Calculated properties

Task: estimate the PET-MAD-S 1.6 (machine-learned potential) result for cubic NaHgCl3 (space group Pm-3m).
Answer: E_form -1.1 eV per atom

Q: What does r2SCAN+rVV10 give for tetragonal TaVCN (space group P4/mmm) (remark: doubtful: it includes the strain energy of another functional's geometry)?
A: The E_form is -0.9 eV per atom.

Task: estimate the r2SCAN result for tetragonal VWO5 (space group I4mm).
Answer: E_form -2.2 eV per atom

Task: estimate the PBE+U result for EuAuHg2In3 (space group Pmmn).
Answer: E_form -0.3 eV per atom

Task: estimate the LDA result for hexagonal MgSe (space group P63mc).
Answer: E_form -1.2 eV per atom
Measurements on MgSe (phase not stated) find a formation enthalpy of -65.2 kcal/mol (298 K).

Task: estimate the PET-OMat-S (machine-learned potential) result for γ′-Fe4C (space group Pm-3m).
Answer: E_form 0.1 eV per atom

Task: estimate the PBE result for tetragonal ordered W0.5Mo0.5O3 (space group P4/mmm) (remark: doubtful: it includes the strain energy of another functional's geometry).
Answer: E_form -2.0 eV per atom

Task: estimate the PET-MAD-S 1.6 (machine-learned potential) result for trigonal C7Si (space group P3m1).
Answer: E_form 0.3 eV per atom

Task: estimate the r2SCAN result for Ge7Si (space group Amm2).
Answer: E_form 0.0 eV per atom

Q: What does SevenNet-l3i5 (machine-learned potential) give for tetragonal SrPbHf2O6 (space group P4/mmm)?
A: The E_form is -3.0 eV per atom.

Task: estimate the PBE+U result for Eu2Ni12SiP6 (space group P-6).
Answer: E_form -0.7 eV per atom

Q: What does PBEsol give for tetragonal RbLiMgF4 (space group P4/mmm)?
A: The E_form is -3.0 eV per atom.

Q: What does PBE give for rhombohedral SrNb3S6 (space group R3m)?
A: The E_form is -1.0 eV per atom.

Q: What does PBEsol give for tetragonal AlHf2VO8 (space group I-4) (remark: doubtful: it includes the strain energy of another functional's geometry)?
A: The E_form is -3.1 eV per atom.

Task: estimate the LDA result for zincblende AlP.
Answer: E_form -0.6 eV per atom
When AlP (F-43m) is measured, the formation enthalpy is -164.4 kJ/mol (zincblende, 298.15 K).

Task: estimate the LDA result for monoclinic Ta2AlCN2 (space group Pm) (remark: doubtful: it includes the strain energy of another functional's geometry).
Answer: E_form -0.7 eV per atom

Task: estimate the PBE result for rhombohedral Bi4Se3 (space group R-3m) (remark: doubtful: it includes the strain energy of another functional's geometry).
Answer: E_form -0.3 eV per atom

Q: What does PET-OMat-S (machine-learned potential) give for tetragonal RuIrCo2 (space group P4/mmm)?
A: The E_form is 0.1 eV per atom.

Task: estimate the PBEsol result for RuNiSi4 (space group R-3m).
Answer: E_form -0.4 eV per atom

Task: estimate the PBE result for rhombohedral Co3In2S2 (space group R-3m) (remark: doubtful: it includes the strain energy of another functional's geometry).
Answer: E_form -0.3 eV per atom

Q: What does PBEsol+D3 give for melilite-type Sr2MgSi2O7 (remark: doubtful: it includes the strain energy of another functional's geometry)?
A: The E_form is -3.1 eV per atom.
Experiment gives it a formation enthalpy of -921.74 kcal/mol (298 K).

Task: estimate the PBE result for monoclinic TiTaGeSi3 (space group C2).
Answer: E_form -0.4 eV per atom

Task: estimate the PBE result for trigonal MoRhCo2 (space group P3m1) (remark: doubtful: it includes the strain energy of another functional's geometry).
Answer: E_form 0.1 eV per atom

Task: estimate the WC result for tetragonal ordered CsSn0.5Ge0.5Cl3 (space group P4/mmm) (remark: doubtful: it includes the strain energy of another functional's geometry).
Answer: E_form -1.6 eV per atom

Q: What does PBE give for tetragonal RuNiAl2 (space group P4/mmm) (remark: doubtful: it includes the strain energy of another functional's geometry)?
A: The E_form is -0.7 eV per atom.

Q: What does MACE-MPA-0 (machine-learned potential) give for hexagonal TiO (space group P-6m2)?
A: The E_form is -2.5 eV per atom.
As measured, TiO (phase not stated) has a formation enthalpy of -519.7 kJ/mol (298 K).

Task: estimate the r2SCAN result for trigonal MgSiN2 (space group P3m1).
Answer: E_form -1.0 eV per atom

Q: What does PET-OMAD-S (machine-learned potential) give for trigonal Mg6S3SeTe2 (space group P3m1)?
A: The E_form is -1.1 eV per atom.

Task: estimate the PBE result for tetragonal HfO2 (space group P42/nmc) (remark: doubtful: it includes the strain energy of another functional's geometry).
Answer: E_form -3.5 eV per atom
In experiments on HfO2 (P21/c), the formation enthalpy is -1145 kJ/mol (298 K, Barin thermochemical tables).

Task: estimate the PBE+U result for monoclinic Tl2Ti7Cr2O19 (space group C2/m).
Answer: E_form -2.9 eV per atom

Task: estimate the PBEsol result for cubic FePd (space group Pm-3m) (remark: not the ground state; doubtful: it includes the strain energy of another functional's geometry).
Answer: E_form 0.1 eV per atom

Q: What does PBE give for monoclinic ordered Mg0.75Cd0.25O (space group P2/m)?
A: The E_form is -2.2 eV per atom.